gamma-InSe in R3m; LDA (remark: doubtful: the gap is so narrow that the bands may be crossed or inverted); computed minimum vertical band gap 0.097 eV; vs experiment: smallest direct gap 1.35 eV (rhombohedral)
ilmenite CdTiO$_{3}$, (0001) biaxial strain, ε = -2%; LDA; computed minimum vertical band gap 3.046 eV; vs experiment: CdTiO3 (R-3): band gap 4.03 eV (film, 174.85 nm, UV-Vis transmission)
Ga7AlP8 in P3m1, -1% biaxial strain in the (0001) plane; HSE06@PBE; computed minimum vertical band gap 2.424 eV
Ba3FeN3 in P63/m; r2SCAN+rVV10; computed minimum vertical band gap 0.299 eV
cassiterite (SnO$_{2}$), (110) biaxial strain, ε = +1%; HSEsol; computed minimum vertical band gap 2.546 eV; vs experiment: SnO2 (P42/mnm): band gap 3.5 eV (n-type electrode)
cubic InN in F-43m; HSEsol; computed minimum vertical band gap 0.477 eV; vs experiment: band gap 0.61 eV (zincblende, direct)
hexagonal WSeS in P-6m2, (0001) biaxial strain, ε = +1.2%; GFN1-xTB (tight binding); computed minimum vertical band gap 1.596 eV; vs experiment: WSeS (alloy, P63/mmc): optical gap 1.77 eV (1 layer, micro-photoluminescence peak)
orthorhombic Ga$_{4}$AlP$_{5}$ in Imm2; HSE06@PBE; computed minimum vertical band gap 2.426 eV
rhombohedral Ge$_{4}$S$_{3}$Te in R-3m; HSE; computed minimum vertical band gap 0.366 eV
trigonal Ga$_{6}$TeS$_{2}$Se$_{3}$ in P321, (0001) biaxial strain, ε = -1.2%; HSE06@PBE; computed minimum vertical band gap 2.080 eV
Sr2HfZrO6 in P4/mmm; vdW-DF-C09; computed minimum vertical band gap 3.663 eV
cubic Mg$_{2}$HfTiO$_{6}$ in Fm-3m; GGA-PBEsol; computed minimum vertical band gap 1.192 eV
rhombohedral MgZnO$_{2}$ in R-3m; GW (G0W0@PBEsol); computed minimum vertical band gap 4.963 eV; vs experiment: MgZnO2 (alloy, P63mc): band gap 4.5 eV (film)
orthorhombic Ta$_{2}$O$_{5}$ in Cmmm, +2.25% (001) biaxial strain, out-of-plane dimension fixed; r²SCAN; computed minimum vertical band gap 3.313 eV; vs experiment: unstrained Ta2O5 (Amm2): band gap 4.0 eV (powder, diffuse reflectance)
orthorhombic Pb$_{2}$ZrSnO$_{6}$ in Pmm2; GGA-PBE; computed minimum vertical band gap 2.179 eV
monoclinic NbVO$_{5}$ in Cm, (001) biaxial strain, ε = +1.5%; GGA-PBEsol; computed minimum vertical band gap 1.843 eV